r2SCAN predicts that trigonal SSeZn2 (P3m1) has a density of 4.753 g/cm³, a mean distance to the nearest neighbour of 2.364 Å, a lattice constant a of 3.901 Å, a lattice constant c of 6.410 Å and a mean distance from the Zn site to its 4 nearest neighbours of 2.395 Å. LDA gives monoclinic N4SiZr2 (Pm) a density of 4.442 g/cm³, a mean distance to the nearest neighbour of 1.881 Å, a lattice constant a of 8.154 Å, a lattice constant b of 3.274 Å, a lattice constant c of 8.345 Å and a β of the conventional cell of 116.6 °. PBEsol predicts that antiperovskite AlNTi3 (uniaxial strain ε = +2% along [110]) has a density of 4.476 g/cm³, a mean distance to the nearest neighbour of 2.206 Å, a shortest distance from Al to its first shell of neighbours of 2.870 Å, a longest distance from Al to its first shell of neighbours of 2.947 Å and a mean transverse strain of -0.788 %. rVV10 gives trigonal S3SeSnW (P3m1) a density of 5.987 g/cm³, a mean distance to the nearest neighbour of 2.557 Å, a lattice constant a of 3.574 Å, a lattice constant c of 11.98 Å and a mean distance from the W site to its 6 nearest neighbours of 2.500 Å. PBEsol gives cubic AlGaW6 (Pm-3) (uniaxial strain ε = +2.4% along [110]) a density of 16.21 g/cm³, a mean distance to the nearest neighbour of 2.551 Å, a shortest distance from Ga to its first shell of neighbours of 2.756 Å, a longest distance from Ga to its first shell of neighbours of 2.823 Å and a mean transverse strain of -0.674 %. PBE predicts that rhombohedral LiNbSe3 (R3c) has a density of 4.981 g/cm³, a mean distance to the nearest neighbour of 2.504 Å, a lattice constant a of 6.640 Å, a lattice constant c of 17.64 Å and a mean distance from the Se site to its 4 nearest neighbours of 2.655 Å. PBE predicts that SrBeTiPb2 (P4/nmm) (-1.5% biaxial strain in the (001) plane) has a density of 7.562 g/cm³ and a mean distance to the nearest neighbour of 2.842 Å. PBEsol gives Zr2CTl (P63/mmc) a density of 9.168 g/cm³, a mean distance to the nearest neighbour of 2.505 Å, a lattice constant a of 3.345 Å, a lattice constant c of 14.91 Å and a mean distance from the Tl site to its 12 nearest neighbours of 3.254 Å. In experiments on it, the density is 9.17 g/cm³ (M2AX (211 MAX phase), theoretical density from lattice parameters) and a = 3.36, c = 14.78 Å (M2AX (211 MAX phase)). PBE predicts that BeSiAs2 (R3m) has a density of 4.005 g/cm³, a mean distance to the nearest neighbour of 2.288 Å, a lattice constant a of 3.802 Å, a lattice constant c of 18.57 Å and a mean distance from the Si site to its 4 nearest neighbours of 2.409 Å. PBE+D3(BJ) predicts that monoclinic ReS2Se2Ti (Pm) has a density of 6.680 g/cm³, a mean distance to the nearest neighbour of 2.432 Å, a lattice constant a of 5.833 Å, a lattice constant b of 3.176 Å, a lattice constant c of 12.25 Å and a β of the conventional cell of 91.16 °. PBEsol predicts that cubic Cr2FeO4 (Fd-3m) (uniaxial strain ε = -1% along [110]) has a density of 5.275 g/cm³, a mean distance to the nearest neighbour of 1.953 Å, a shortest distance from O to its first shell of neighbours of 1.943 Å, a longest distance from O to its first shell of neighbours of 1.984 Å and a mean transverse strain of 0.334 %. Experimentally, unstrained Cr2FeO4 (Fd-3m) has a density of 4.97 g/cm³ (293 K). PBEsol gives rhombohedral TaW (R-3m) a density of 17.75 g/cm³, a mean distance to the nearest neighbour of 2.817 Å, a lattice constant a of 2.817 Å, a lattice constant c of 14.90 Å and a shortest distance from W to another atom of 2.817 Å. PBE gives HfNb2N3 (P-3m1) a density of 10.16 g/cm³, a mean distance to the nearest neighbour of 2.224 Å, a lattice constant a of 3.152 Å, a lattice constant c of 7.715 Å and a mean distance from the Hf site to its 6 nearest neighbours of 2.238 Å. LDA predicts that tetragonal HfS2 (P4_2/nmc) has a density of 6.970 g/cm³, a mean distance to the nearest neighbour of 2.496 Å, a lattice constant a of 4.300 Å, a lattice constant c of 6.253 Å and a mean distance from the S site to its 10 nearest neighbours of 2.932 Å. When HfS2 (hexagonal, P-3m1) is measured, the density is 6.03 g/cm³ (theoretical density). PBEsol predicts that orthorhombic CoRh3 (Cmmm) has a density of 11.55 g/cm³, a mean distance to the nearest neighbour of 2.532 Å, a lattice constant a of 2.651 Å, a lattice constant b of 4.512 Å, a lattice constant c of 8.836 Å and a mean distance from the Rh site to its 14 nearest neighbours of 2.777 Å. PBE predicts that hexagonal AgFeNdSi3 (P-6m2) has a density of 6.594 g/cm³, a mean distance to the nearest neighbour of 2.583 Å, a lattice constant a of 5.345 Å, a lattice constant c of 3.992 Å and a mean distance from the Ag site to its 6 nearest neighbours of 2.595 Å. LDA gives La2RuScO6 (Fm-3m) a density of 7.092 g/cm³, a mean distance to the nearest neighbour of 2.116 Å, a lattice constant a of 7.867 Å and a mean distance from the Sc site to its 6 nearest neighbours of 1.989 Å. PBE gives Y2GaCd2As (Amm2) a density of 6.618 g/cm³, a mean distance to the nearest neighbour of 2.954 Å, a lattice constant a of 6.002 Å, a lattice constant b of 4.995 Å, a lattice constant c of 9.161 Å and a mean distance from the Cd site to its 10 nearest neighbours of 3.221 Å. PBEsol predicts that Mg4S3Te (P3m1) has a density of 2.678 g/cm³, a mean distance to the nearest neighbour of 2.483 Å, a lattice constant a of 4.155 Å, a lattice constant c of 13.31 Å and a mean distance from the Mg site to its 4 nearest neighbours of 2.536 Å. PBEsol predicts that trigonal N3TaTiZr (P3m1) has a density of 9.537 g/cm³, a mean distance to the nearest neighbour of 2.171 Å, a lattice constant a of 3.098 Å, a lattice constant c of 7.582 Å and a mean distance from the Ta site to its 6 nearest neighbours of 2.180 Å. PBEsol gives cubic Fe4HfZr (F-43m) a density of 9.997 g/cm³, a mean distance to the nearest neighbour of 2.575 Å, a lattice constant a of 6.894 Å and a mean distance from the Zr site to its 16 nearest neighbours of 2.890 Å. PBE gives cubic Br3Ce3Ga (Pm-3m) a density of 5.537 g/cm³, a mean distance to the nearest neighbour of 3.013 Å, a lattice constant a of 6.026 Å and a mean distance from the Ce site to its 6 nearest neighbours of 3.013 Å. Measurements on it find a = 6.004 Å (293 K, diffraction). PBEsol predicts that Hg2Cd3S2Se3 (R3m) has a density of 6.362 g/cm³, a mean distance to the nearest neighbour of 2.577 Å, a lattice constant a of 4.248 Å, a lattice constant c of 52.09 Å and a mean distance from the Cd site to its 4 nearest neighbours of 2.602 Å. r2SCAN gives orthorhombic Cs3H4Na (Pmmm) a density of 3.148 g/cm³, a mean distance to the nearest neighbour of 2.896 Å, a lattice constant a of 4.146 Å, a lattice constant b of 6.173 Å, a lattice constant c of 8.774 Å and a mean distance from the Cs site to its 6 nearest neighbours of 3.118 Å. PBE gives monoclinic C2GePb3 (P2_1) a density of 8.534 g/cm³, a mean distance to the nearest neighbour of 2.409 Å, a lattice constant a of 3.907 Å, a lattice constant b of 6.685 Å, a lattice constant c of 10.88 Å and a β of the conventional cell of 100.3 °. PBE+D3(BJ) gives monoclinic InSb3Se2Te4 (Cm) a density of 6.511 g/cm³, a mean distance to the nearest neighbour of 2.932 Å, a lattice constant a of 7.281 Å, a lattice constant b of 4.201 Å, a lattice constant c of 19.30 Å and a β of the conventional cell of 97.09 °. PBE predicts that orthorhombic O6SnSr2Zr (Amm2) has a density of 5.612 g/cm³, a mean distance to the nearest neighbour of 2.219 Å, a lattice constant a of 8.243 Å, a lattice constant b of 5.876 Å, a lattice constant c of 5.879 Å and a mean distance from the Sn site to its 4 nearest neighbours of 2.056 Å. rev-vdW-DF2 gives trigonal Se6Te4Zr5 (P3m1) a density of 5.906 g/cm³, a mean distance to the nearest neighbour of 2.765 Å, a lattice constant a of 3.822 Å, a lattice constant c of 32.01 Å and a mean distance from the Zr site to its 6 nearest neighbours of 2.781 Å. PBEsol predicts that tetragonal GeO6PbTi2 (P4/mmm) has a density of 6.709 g/cm³, a mean distance to the nearest neighbour of 2.086 Å, a lattice constant a of 3.880 Å, a lattice constant c of 7.751 Å and a mean distance from the Ge site to its 12 nearest neighbours of 2.711 Å. PBE predicts that cubic O6Pb2SrTe (Fm-3m) has a density of 7.597 g/cm³, a mean distance to the nearest neighbour of 2.202 Å, a lattice constant a of 8.592 Å and a mean distance from the Sr site to its 6 nearest neighbours of 2.357 Å. PBE gives cubic La4P3Sb (Pm-3m) a density of 5.392 g/cm³, a mean distance to the nearest neighbour of 3.095 Å, a lattice constant a of 6.191 Å and a mean distance from the P site to its 6 nearest neighbours of 3.095 Å. PBE gives LaBiGa2O6 (R32) a density of 7.993 g/cm³, a mean distance to the nearest neighbour of 2.081 Å, a lattice constant a of 5.593 Å, a lattice constant c of 13.42 Å and a mean distance from the Ga site to its 6 nearest neighbours of 2.007 Å.